Simulation summary

Calculations on FeBi2F8 [C2/m] with PET-OMat-S (machine-learned potential) yield a bulk modulus of 55 GPa. Calculations on Sr₂GeF₈ [C2/m] with EV93 yield a calculated E_g^dir of 5.822 eV. With GGA-PBEsol, we obtain for intermetallic Fe₂Cu₄InGa [P4/mmm] an electronic DOS in a window of about ±0.2 eV centered on the Fermi energy of 0.883 states/eV per atom, an electron spin polarization in an energy window around E_F of -63.04 %, a largest atomic spin magnetic moment of 2.462 μ_B, a MAE (positive for easy axis) of 0.023 meV/atom, a K_MCA (> 0 for an easy axis) of 0.291 MJ/m³ and a M_orb for the most magnetic atomic species of 0.067 μ_B. Calculations on Hf2NbTl [Cmcm] with HISS yield a calculated E_gap of 0.00 eV. Calculations on Ti4CoNi3Si4 [Pm] with mBEEF (remark: doubtful: it includes the strain energy of another functional's geometry) yield a formation energy of -0.81 eV atom⁻¹. Calculations on OsCl₄ (osmium chloride) [Cmmm] (+2% biaxial strain in the (001) plane) with HSE06+D3 yield an a of 8.238 Å, a b of 8.890 Å, a c-axis lattice parameter of 3.580 Å, a theoretical density of 4.206 g/cc, a mean nearest-neighbor separation of 2.302 Å and a minimum distance from Cl to its nearest neighbors of 2.253 Å. Experiment gives OsCl4 (Cmmm) a = 7.929, b = 8.326, c = 3.56 Å (experimental cell quoted from Inorg. Chem. 16, on the paper's own axes). Experiment gives unstrained OsCl4 (phase not stated) a density of 4.38 g/cm³ (293 K). Calculations on C28H30O2S2 [P-1] (at 4 GPa) with r2SCAN+D3(BJ) yield an average volume per atom of 7.7 Å³/atom. When C28H30O2S2 (P-1) at ambient pressure is measured, the volume is 9.95 Å³/atom (293 K, diffraction). With GGA-PBEsol, we obtain for NiPtOCl₂ [C2/c] an average volume per atom of 18.0 Å³/atom. Calculations on Al₆As₅Sb [P3m1] with GFN1-xTB (tight binding) (remark: without LO-TO splitting) yield a top zone-centre optical mode of 411 cm^-1. Calculations on NaAlAsH [P6₃mc] with r2SCAN meta-GGA yield an elastic constant C33 of 45.67 GPa, an elastic constant C44 of 21.83 GPa, a Poisson's ratio from the Hill-averaged bulk and shear moduli of 0.215, a polycrystalline P-wave velocity of 5.221 km s⁻¹, a transverse acoustic velocity v_T in polycrystalline form of 3.144 km s⁻¹ and an elastic Debye temperature θ_D of 390.5 K. Calculations on intermetallic Rh₄Fe [R3̄m] (at 12 GPa) with GGA-PBEsol yield a calculated E_gap of 0.00 eV. Calculations on intermetallic Mn₅CoSn₆ [Immm] with SevenNet-0 (machine-learned potential) yield a formation energy of -0.03 eV atom⁻¹. Calculations on intermetallic ZrV₂ [P6/mmm] with HSE12s (remark: doubtful) yield a Fermi-surface average of v_F of 3.221 10⁵ m/s. Calculations on FeS₆F₂ [P1̄] (spins alternating (100) planes) with MS0 yield a largest atomic spin magnetic moment of 3.605 μ_B. With r2SCAN meta-GGA, we obtain for Ba₂ScBiHf₂O₉ [Cmmm] (remark: doubtful) a hole effective mass (harmonic mean over directions) of 1.656 m0. With GGA-PBEsol, we obtain for LaAlO (lanthanum aluminum oxide) [P4/nmm] (+1% biaxial strain in the (001) plane) an average volume per atom of 22.2 Å³/atom. Calculations on intermetallic YPdAu₄ [F4̄3m] with WC yield an average volume per atom of 18.7 Å³/atom. Calculations on intermetallic W₂Ni₂AgAu [Imma] with r2SCAN meta-GGA yield a theoretical density of 15.01 g/cc, a mean nearest-neighbor separation of 2.623 Å, an a of 3.838 Å, a b of 3.848 Å, a c-axis lattice parameter of 23.66 Å and an average distance from the Ni site to its 12 nearest neighbors of 2.676 Å. Calculations on Al₃MoC₄ (aluminum molybdenum carbide) [R3̄m] (on the lattice of Ti3MoC4) with r2SCAN meta-GGA yield an elastic constant C33 of 400.7 GPa, an elastic constant C44 of 49.79 GPa, a Poisson's ratio from the Hill-averaged bulk and shear moduli of 0.313, a polycrystalline P-wave velocity of 8.059 km s⁻¹, a transverse acoustic velocity v_T in polycrystalline form of 4.206 km s⁻¹ and an elastic Debye temperature θ_D of 647.0 K. Calculations on intermetallic TiTaIrCo₅ [Pmm2] with PET-OMat-S (machine-learned potential) yield a formation energy of -0.34 eV atom⁻¹. With optB88-vdW, we obtain for ZrPtS4 [P2/m] (+0.5% uniaxial strain along [001]) (remark: doubtful) a hole effective mass (harmonic mean over directions) of 0.659 m0. With WC, we obtain for intermetallic Ta₂Nb₅ [I4/mmm] a calculated E_gap of 0.00 eV. Calculations on Pb₂Sn₂HgS₅ (lead tin mercury sulfide) [R3m] with r2SCAN meta-GGA yield an average volume per atom of 24.6 Å³/atom. Calculations on K₂Al₂Se₃S [Pm] with GGA-PBEsol yield a hole effective mass (harmonic mean over directions) of 1.929 m0 and a median optical transition energy of 6.221 eV.